Calculated properties

Q: What does rev-vdW-DF2 give for PtPbSe (Pca21)?
A: The density of states within about 0.4 eV of the Fermi energy is 0.240 states/eV per atom.

When unstrained SnS (Pnma) is measured, the volume is 24.54 Å³/atom (diffraction).
Q: What does DFT-PBEsol give for α-SnS (Pnma) (-3.6% biaxial strain in the (010) plane) (remark: doubtful: it relaxed to a cell whose proportions differ from the given one's by over 8%)?
A: The volume per atom is 22 A^3/atom.

Task: estimate the DFT-r2SCAN result for tetragonal YMn2Ga2 (I4/mmm) (remark: not the ground state).
Answer: magnetic moment per atom 1.4 μ_B/atom

Task: estimate the DFT-HSE06 result for K2SBr6 (Fm-3m) (on the lattice of K2SCl6).
Answer: computed smallest valence-to-conduction band gap at the same k-point 2.259 eV

Q: What does DFT-PBEsol give for tetragonal Li6S2Se (I4/mmm) (+1.5% equibiaxial strain in (001), other strain components zero)?
A: The frequency of the lowest Γ-point optical mode (negative values denote imaginary frequencies) is 115.4 cm-1, the mean high-frequency relative permittivity is 4.097, the long-wavelength refractive index n_∞ averaged over polarisation directions is 2.024 and the birefringence Δn (n_e − n_o) is -0.003.

Task: estimate the DFT-HSE06 result for monoclinic TiRh2Al3 (Pm).
Answer: computed VBM–CBM gap 0.0 eV

Task: estimate the rMS-RPBEl result for orthorhombic In7N3As3Sb (Imm2) (uniaxial strain ε = -0.8% along [001]).
Answer: density of states within about 0.4 eV of the Fermi energy 0.143 states/eV per atom

Q: What does DFT-PBEsol give for cubic NbCo2Ti (Fm-3m)?
A: The density of states within about 0.2 eV of the Fermi energy is 1.164 states/eV per atom, the Fermi-surface average of v_F is 2.513 10⁵ m/s, the spin polarisation near the Fermi level is 24.80 %, the isotropic shear modulus μ (Hill approximation) is 40.31 GPa, the polycrystalline Young's modulus (Hill) is 113.0 GPa and the second-order elastic constant C11 is 223.7 GPa.

Task: estimate the DFT-PBEsol result for rhombohedral Sr2PtPd3 (R-3m) (ε_biax = +1.6% in the (10-10) plane).
Answer: frequency of the lowest Γ-point optical mode (negative values denote imaginary frequencies) 80.52 cm-1

Q: What does PET-OMat-S (machine-learned potential) give for tetragonal IrNiIn4 (P4/mmm)?
A: The second-order elastic constant C44 is 24.29 GPa, the ν (Hill average) is 0.363, the speed of sound (longitudinal, polycrystalline) is 3.626 km s⁻¹, the speed of sound (shear waves, polycrystal) is 1.681 km s⁻¹ and the Debye temperature from elastic constants is 203.5 K.

When WSi2 (I4/mmm) is measured, the volume is 13.48 Å³/atom (diffraction).
Q: What does DFT-r2SCAN give for hexagonal tungsten disilicide?
A: The volume per atom is 13 A^3/atom.

Q: What does MACE-MPA-0 (machine-learned potential) give for MgGeAsP (I212121)?
A: The volume per atom is 24 A^3/atom.